Al2GaInO6 [Cm, monoclinic]; LDA; CBM effective mass 0.31 m₀
manganese thiochromite [C2/m, monoclinic], +2.4% uniaxial deformation along [010], cell otherwise fixed; PBEsol; average nearest-neighbour interatomic distance 2.360 Å; min. Mn–1NN distance 2.431 Å; longest Mn–X distance (X = first-shell neighbor) 2.482 Å
Hg6SSe5 [R3, rhombohedral]; Stillinger-Weber (force field); Hill-averaged shear modulus GH 19.62 GPa; Young's modulus (Voigt–Reuss–Hill average) 52.50 GPa; stiffness matrix element C11 81.74 GPa; stiffness matrix element C12 42.27 GPa; stiffness matrix element C13 38.26 GPa; stiffness matrix element C33 85.70 GPa
InScN2 [P3m1, trigonal], under biaxial strain of -2% in the (0001) plane; revPBE+D3(BJ)-ATM; lowest optical-branch frequency at the BZ center (negative for an imaginary mode) 107.1 cm^-1; relative permittivity εr (electronic contribution, averaged over directions) 6.679
TiPbLa2O6 [R-3, rhombohedral], under biaxial strain of +2.4% in the (0001) plane; PBE; lattice parameter a 6.276 Å; unit cell dimension c 14.04 Å; mass per unit volume 6.540 g/cc; average nearest-neighbour interatomic distance 2.154 Å; min. Pb–1NN distance 2.591 Å; longest Pb–X distance (X = first-shell neighbor) 2.591 Å
In2CdMg2SiO8 [Cm, monoclinic], under biaxial strain of -0.8% in the (001) plane; r2SCAN (remark: doubtful); reciprocal of the direction-averaged inverse hole effective mass 2.340 m₀
ZnIn2O4 [R3m, rhombohedral], same cell size and shape as Sc2ZnO4; PBE; average nearest-neighbour interatomic distance 2.034 Å; average first-shell bond length around the In site 2.141 Å
HfAl2CaO6 [Imm2, orthorhombic], under 3 GPa; HSE06@PBE; calculated direct band gap 6.051 eV
Co6Dy3Si2 [Im-3m, cubic]; PBE; formation enthalpy -0.46 eV atom⁻¹
WHfO5 [Pm, monoclinic], under biaxial strain of -3% in the (100) plane; CHGNet 0.3.0 (machine-learned potential); volume 13.6 Å³/atom
bismuth monotelluride [Fm-3m, cubic]; GFN1-xTB (tight binding); volume 30.6 Å³/atom [experiment: volume 33.85 Å³/atom (diffraction)]
Pt4S3Se3Te2 [Pm, monoclinic], under uniaxial strain of +4.5% in the [100] direction; PBE+D3(BJ); lattice parameter a 5.085 Å; b-axis length 3.741 Å; unit cell dimension c 12.98 Å; mass per unit volume 9.204 g/cc; average nearest-neighbour interatomic distance 2.488 Å; min. Te–1NN distance 2.638 Å
GeSi3O8 [P312, trigonal], P312-ordered, unlike-pair fraction 50%; PBEsol; mass per unit volume 2.430 g/cc; average nearest-neighbour interatomic distance 1.626 Å; lattice parameter a 5.067 Å; unit cell dimension c 17.51 Å
Pd2Ru3Ge2Si3 [Cmmm, orthorhombic], under 1.5 GPa; PBE; calculated band gap 0.00 eV
RuTaBa2O6 [P4/mmm, tetragonal]; r2SCAN; electronic density of states near the Fermi level (within about 0.2 eV) 0.203 states/eV per atom; spin polarisation in the vicinity of the Fermi level -79.70 %; maximum atom-resolved spin moment 0.802 μB
Nb2ZrHfO8 [Amm2, orthorhombic]; r2SCAN; formation enthalpy -3.20 eV atom⁻¹
Cu3K3As2 [R-3m, rhombohedral], under biaxial strain of +1.5% in the (0001) plane; PBE; volume 25.9 Å³/atom
Mn2IrFe [Fm-3m, cubic], under uniaxial strain of -0.5% in the [001] direction; PBE; electronic density of states near the Fermi level (within about 0.2 eV) 0.877 states/eV per atom; ⟨vF⟩ 3.210 10⁵ m/s; spin polarisation in the vicinity of the Fermi level 81.23 %; maximum atom-resolved spin moment 2.660 μB; strain energy Es 0.078 meV atom⁻¹; axial stress under uniaxial loading (tensile positive) -0.447 GPa
Pb2NbSnO6 [P4/mmm], at 15 GPa; PBE; electronic density of states near the Fermi level (within about 0.2 eV) 0.379 states/eV per atom
Al4InSc3N8 [R-3m, rhombohedral], same cell size and shape as Sc3GaAl4N8; LDA; calculated band gap 1.29 eV
TiCs2Cl3Br3 [R3m, rhombohedral], under 3 GPa; PET-OMAD-S (machine-learned potential); volume 27.0 Å³/atom
RuAlLa2Se6 [P4/mmm, tetragonal]; LDA; volume 22.5 Å³/atom
Nb5C6 [P6_3/mcm, hexagonal], same cell size and shape as Nb5N6; PBEsol; electronic density of states near the Fermi level (within about 0.4 eV) 0.386 states/eV per atom
TiZrSr2O6 [Amm2, orthorhombic], under 2 GPa; PBEsol; lattice parameter a 7.915 Å; b-axis length 5.705 Å; unit cell dimension c 5.757 Å; mass per unit volume 5.243 g/cc; average nearest-neighbour interatomic distance 2.060 Å; min. Sr–1NN distance 2.614 Å